Crystal, Symmetry, Theory, Enthalpy of formation [eV atom⁻¹], lab value
Fe₂C, P4₂/mnm, PBE, 0.09, Fe2C (phase not stated): formation enthalpy 20.6 kJ/mol (298 K)
Cu2Cr4TeSe5Cl2, P21, r²SCAN, -0.78, -
LaLuTe₃, Cmcm, BEEF-vdW, -1.46, -
Gd₈O₅N₄H₂, R3m, r²SCAN, -2.40, -
cotunnite-type CaF₂, -, PBE, -3.87, CaF2 (Fm-3m): formation enthalpy -1215 kJ/mol (298.15 K)
YRhGa, Pnma, r²SCAN, -0.94, -
MgCdF₄, I4₁/a, r²SCAN, -3.12, -
Cs2CrO2, Cmcm, r²SCAN, -1.50, -
Sr₂CaNpN₄, Fmm2, r²SCAN, -1.23, -
CoBeB, Pmn2₁, PBEsol, -0.11, -
NiBO₃, R3̄, r²SCAN+U, -1.77, -
CaOsSi, P4/nmm, r²SCAN, -0.54, -
half-Heusler MgNiBi, -, PBE, -0.21, -
HeCs2SiF6, Fm-3m, r²SCAN0, -3.17, -
bcc Hg, -, r²SCAN, -0.01, -
Cs₂Ti₂Si₂O₉, P3̄m1, r²SCAN, -2.93, -
BaCuFeF₇, Cc, r²SCAN, -2.88, -
LaMnCuGe₂, Cccm, r²SCAN, -0.60, -
Mn7O4F6, I-4m2, r²SCAN+U, -2.43, -
CsPd₃TlPb₄, Pmmm, r²SCAN, -0.14, -
RbMo2F6, I-4m2, r²SCAN+U, -2.64, -
cubic SrFeO3, Pm-3m, PBE+U, -2.19, -
Ca2Mg3CdAs4, P3m1, r²SCAN+rVV10, -1.04, -
BaMgTe₂, Pnma, r²SCAN+rVV10, -1.55, -
Mg₄Co₂GeO₈, I4/mmm, r²SCAN+U, -2.37, -
DyReB₂, Pnma, PBE, -0.53, -
Li₂Fe₃RuO₈, P6₃mc, r²SCAN+U, -1.71, -
TlAlO₂, R32, r²SCAN, -2.33, -
LiMn₂O₄, R3m, PBE, -1.81, LiMn2O4 (Fd-3m): formation enthalpy -1381 kJ/mol (298 K)
MnIr₃C, Pm3̄m, r²SCAN, 0.15, -
V2Ru4BeAs, P4/mmm, r²SCAN, -0.40, -
Cs₂MgMn₂Te₄, P4₂/nnm, r²SCAN, -1.02, -